Computed values

HSE06 hybrid DFT gives tetragonal Ca3BN3 in P4/mmm, no. 123 a V/N of 14.7 Å3/atom. When Ca3BN3 (P4/mmm) is measured, the volume is 14.78 Å³/atom (diffraction).
r2SCAN+rVV10 predicts that monoclinic ThCBr in C2/m, no. 12 has a V/N of 23.4 Å3/atom.
r2SCAN meta-GGA predicts that rhombohedral ordered Ta0.75Nb0.25C in R-3m, no. 166 has a V/N of 11.2 Å3/atom.
r2SCAN meta-GGA gives tetragonal Na2Ti2Sb2O in I4/mmm, no. 139 a V/N of 20.5 Å3/atom. In the lab, it shows a volume of 20.40 Å³/atom (diffraction).
r2SCAN+rVV10 predicts that monoclinic InGa2AsTe3 in Cm, no. 8 has a V/N of 29.9 Å3/atom.
r2SCAN+D4 gives monoclinic ThBr2Cl2 in C2/m, no. 12 a V/N of 34.0 Å3/atom.
rev-vdW-DF2 gives trigonal Zr2BBr2 in P-3m1, no. 164 a V/N of 21.0 Å3/atom.
DFT (PBE) gives SrGaSn in P63mc a V/N of 29.5 Å3/atom. As measured, SrGaSn (P63/mmc) has a volume of 27.91 Å³/atom (diffraction).
r2SCAN+D4 gives orthorhombic NOF (nitrosyl fluoride) in Pnma, no. 62 a V/N of 14.2 Å3/atom.
r2SCAN+rVV10 gives orthorhombic BaSbS2F in Pmn2_1, no. 31 a V/N of 24.8 Å3/atom.
r2SCAN meta-GGA predicts that CsCl-type CaPd has a V/N of 21.6 Å3/atom.
r2SCAN meta-GGA predicts that Ca2In in Pnma has a V/N of 32.1 Å3/atom. When it is measured, the volume is 32.53 Å³/atom (diffraction).
r2SCAN meta-GGA gives cubic K3NbS4 in I-43m, no. 217 a V/N of 29.2 Å3/atom.
r2SCAN meta-GGA gives K2In2SiS4 in P21 a V/N of 29.1 Å3/atom.
r2SCAN meta-GGA predicts that RuOsBeO in P3m1 has a V/N of 10.4 Å3/atom.
r2SCAN meta-GGA predicts that tetragonal YCu4Al8 in I4/mmm, no. 139 has a V/N of 15.0 Å3/atom.
r2SCAN meta-GGA gives cubic Cs2HfF6 (cesium hexafluorohafnate) in Fm-3m, no. 225 a V/N of 21.8 Å3/atom. Experimentally, Cs2HfF6 (P-3m1) has a volume of 19.65 Å³/atom (diffraction).
r2SCAN+rVV10 predicts that AgGaCl5 in C2 has a V/N of 23.9 Å3/atom.
r2SCAN meta-GGA gives trigonal KOCN (potassium cyanate) in P-3m1, no. 164 a V/N of 19.8 Å3/atom.
r2SCAN+D4 predicts that monoclinic Y2O2(SO4) (yttrium oxysulfate) in C2/c, no. 15 has a V/N of 11.7 Å3/atom.
r2SCAN meta-GGA gives tetragonal La2OsN4 in I4/mmm, no. 139 a V/N of 13.8 Å3/atom.
r2SCAN meta-GGA gives monoclinic Ag2HgI4 (silver tetraiodomercurate) in P2_1, no. 4 a V/N of 38.3 Å3/atom. Experiment gives Ag2HgI4 (I-4) a volume of 36.01 Å³/atom (diffraction).
r2SCAN+rVV10 gives hexagonal CsNb2ReSe6 in P-6, no. 174 a V/N of 27.6 Å3/atom.
DFT (PBEsol) predicts that LiBiSb2 in P-3m1 has a V/N of 26.0 Å3/atom.